DFT results

Sr3CrN3 (P63/m) by DFT-PBE => a 7.822 Å, cell length c 5.243 Å, D_calc 4.267 g/cc, mean nearest-neighbour (NN) spacing 2.133 Å, minimum interatomic distance 1.726 Å [measured: a = 7.724, c = 5.249 Å (single crystal, single-crystal X-ray diffraction)]
TaBaO₃ (R-3m), -2% biaxial strain in the (111) plane by DFT-PBEsol => a 5.650 Å, cell length c 7.193 Å
Sb₂S₃ (R-3m), Pb incorporated on the Sb sublattice, doped with 7.14% lead and biaxially strained by -0.5% in the (0001) plane by PBE+D3(BJ) => a 3.863 Å, cell length c 27.36 Å, average bond length at the dopant site (6 nearest neighbors) 2.925 Å, volume change per atom 0.098 %
SnPb₅S₄Se₂ (P1) by DFT-PBEsol => a 4.206 Å, cell length b 8.420 Å, cell length c 9.399 Å